## ZrIrP (100) (space group Pnma), d$_{slab}$ = 13.0 Å
optB88-vdW results
computed E$_{gap}$: 0.0 eV

## Pt$_{4}$SeS$_{3}$ (space group Pm-3m)
BEEF-vdW results
density of states within about 0.4 eV of the Fermi energy: 0.522 states/eV per atom
modulus of rigidity (Hill average): 32.06 GPa
VRH Young's modulus: 88.76 GPa
Poisson's ratio (Hill): 0.385
polycrystalline P-wave velocity: 3.839 km/s
polycrystalline shear wave velocity: 1.663 km/s

## Ga$_{2}$Al$_{3}$As$_{5}$ (space group C2), neutral As on the Al site (site 2 of 2), 40-atom host supercell
DFT-LDA results
computed energy separation between the highest filled and lowest empty states: 0.538 eV

## In4GaP4As (space group Imm2), (010) surface, 4.1 Å film
HISS results
ionization energy: 5.9 eV

## wurtzite-derived Zn$_{2}$PN$_{3}$, Sn on the Zn site, 1 in every 12 substituted
r²SCAN results
substitutional energy: 4.0 eV

## NaBa$_{2}$O$_{6}$I (space group Fm-3m)
GGA-PBEsol results
remark: doubtful
average nearest-neighbour interatomic distance: 2.166 angstrom

## Zr$_{2}$PdSi$_{2}$ (100) (space group Immm), d$_{slab}$ = 7.6 Å
GGA-PBEsol results
WF: 4.0 eV

## TiPt2Al (space group P4/mmm), (110) surface, 4.0 Å film
EAM (force field) results
surface energy γ: 1.8 J/m²

## HfTi$_{3}$Se$_{8}$ (space group P-3m1)
HSE06+D3(BJ) results
remark: doubtful
computed E$_{gap}$: 0.2 eV

## VCr$_{5}$Pd$_{2}$ (space group P-4m2)
HSE results
E$_{f}$: 0.9 eV atom⁻¹

## CaY2Pd (space group P4/mmm), Sc substituting for Y, 1 in 16
HSE results
substitutional energy: 0.2 eV

## K$_{3}$OBr (101) (space group P4/mbm), d$_{slab}$ = 10.6 Å
AM05 results
remark: doubtful: it includes the strain energy of another functional's geometry
surface energy γ: 0.3 J/m²

## ZrNb$_{2}$MoN$_{4}$ (space group P3m1)
GGA-PBEsol results
density of states within about 0.2 eV of the Fermi energy: 0.403 states/eV per atom
modulus of rigidity (Hill average): 158.2 GPa
VRH Young's modulus: 408.1 GPa
c$_{11}$: 557.6 GPa
c$_{12}$: 210.8 GPa
c$_{13}$: 195.9 GPa

## LaLu$_{7}$Si$_{8}$O$_{28}$ (space group P1)
GGA-PBEsol results
K$_{0}$: 159 GPa

## BaAl$_{4}$O$_{7}$ (space group Pmn2$_{1}$), Ga on the Al site (site 2 of 2), 6.25% Ga substitution
r²SCAN results
absorption edge at α = 10 μm⁻¹: 6.303 eV
reflectance (589 nm): 6.574 %
real part of the complex refractive index at 589 nm: 1.690
k (589 nm): 0.000
real part of the complex refractive index at 193 nm: 2.050
k (193 nm): 0.178

## InAlPSb (space group R3m), Ge substituting for In (next to 4 Sb), 1 in 8
DFT-LDA results
computed energy separation between the highest filled and lowest empty states: 0.000 eV

## cadmium indate (space group I4$_{1}$/amd), Se on the Cd site, 1 in every 4 substituted
r²SCAN results
lattice parameter a: 6.559 angstrom
length of lattice vector c: 9.190 angstrom
average distance from the dopant site to its 4 nearest neighbors: 2.320 angstrom
relative change in mean atomic volume: 1.480 %

## SrYZn$_{2}$Ga$_{2}$ (11-20) (space group P-3m1), d$_{slab}$ = 6.7 Å
HSE results
computed E$_{gap}$: 0.0 eV

## Ca2PdZn4Si3 (space group P-4m2)
r²SCAN+rVV10 results
density of states within about 0.4 eV of the Fermi energy: 0.289 states/eV per atom

## WCr$_{8}$ (space group I4/mmm)
r²SCAN results
lattice parameter a: 8.604 angstrom
length of lattice vector c: 2.873 angstrom
crystal density: 9.367 g/cc
average nearest-neighbour interatomic distance: 2.426 angstrom
shortest interatomic contact: 2.378 angstrom

## ScInGa$_{2}$O$_{6}$ (space group Cm), S on the O site (next to 3 Ga), 1 in every 18 substituted
DFT-LDA results
remark: doubtful: it includes the strain energy of another functional's geometry
substitutional energy: 1.9 eV

## PtCu$_{3}$ (space group I4/mmm)
r²SCAN results
E$_{f}$: -0.1 eV atom⁻¹
expt.: PtCu3 (Pm-3m): formation enthalpy -43.2 kJ/mol

## Sb$_{2}$AsSe$_{2}$ (space group C2/m)
HSE06+D3 results
computed direct band gap: 0.529 eV

## Nb$_{2}$Sn$_{3}$ (001) (space group Cmce), d$_{slab}$ = 10.6 Å
r²SCAN results
average nearest-neighbour interatomic distance: 2.802 angstrom
distance between the top and bottom atomic planes of the slab: 10.25 angstrom
shortest interatomic contact: 2.589 angstrom